Simulation summary

formula, space group, system, functional, remark, result, lab value
Hf2ZrO6, Immm, -, GGA-PBE, doubtful: it includes the strain energy of another functional's geometry, energy of formation -3.48 eV per atom, -
monoclinic MgGeO₃, Cm, +0.5% [100] uniaxial strain, PET-OMat-S+D3(BJ) (machine-learned potential), -, volume 11.0 Å³ per atom, "unstrained MgGeO3 (C2/c): volume = 10.88 Å³/atom (293 K, diffraction)"
tetragonal Fe₃Ni₂, P4/mmm, -, GGA-PBE, -, lattice constant a 2.498 Å; lattice constant c 18.29 Å; density 8.295 g/cm³; mean distance to the nearest neighbour 2.498 Å, -
Cd2V3NiO8, P-1, -, PBE+U, -, lattice constant a 6.181 Å; lattice constant b 6.191 Å; lattice constant c 6.219 Å, -
Bi3AsS3, R3m, -, rSCAN, -, hole mass (harmonic mean over directions) 0.659 m_e, -
orthorhombic InAl₂Sb₃, Imm2, -, GGA-PBEsol, doubtful: it includes the strain energy of another functional's geometry, energy of formation -0.08 eV per atom, -
CaFCl, P4/nmm, -0.75% biaxial strain in the (001) plane, DFT-LDA, -, volume 15.7 Å³ per atom, unstrained CaFCl (P4/nmm): volume = 17.23 Å³/atom (diffraction)
trigonal WSiC₂, P3m1, biaxially strained by +1.5% in the (0001) plane, GGA-PBE, -, density of states within about 0.4 eV of the Fermi level 0.338 states/eV per atom, -
trigonal ScInAl₂O₆, P3̄m1, 6 GPa, DFT-LDA, -, hole mass (harmonic mean over directions) 1.550 m_e, -
monoclinic CrTiCN, Cm, -, GGA-PBE, -, density of states within about 0.4 eV of the Fermi level 0.334 states/eV per atom; largest spin moment on one atom 1.934 μB, -
pyrite-type NiAs2, Pa-3, -, SevenNet-0 (machine-learned potential), -, volume 16.2 Å³ per atom, volume = 16.01 Å³/atom (diffraction)
tetragonal SnSiO₄, P4̄2₁m, -, DFT-LDA, -, volume 9.6 Å³ per atom, -
rutile GeO₂, -, 3 GPa, GGA-PBEsol, -, mean electron mass 0.24 electron masses, -
orthorhombic InAs, Pmmn, -, PBE+D3(BJ), doubtful, mean Fermi velocity 10.04 10⁵ m/s, -
orthorhombic ZrO₂, Pca2₁, "(100) biaxial strain, ε∥ = +3%, ε⊥ = 0", GGA-PBE, -, "hole mass (harmonic mean over directions) 1.848 m_e; energy relative to the unstrained cell 29.34 meV/atom; mean in-plane stress, positive in tension 13.25 GPa", -
Ti2NbTa2C5, R3m, -, r²SCAN, -, volume 10.8 Å³ per atom, -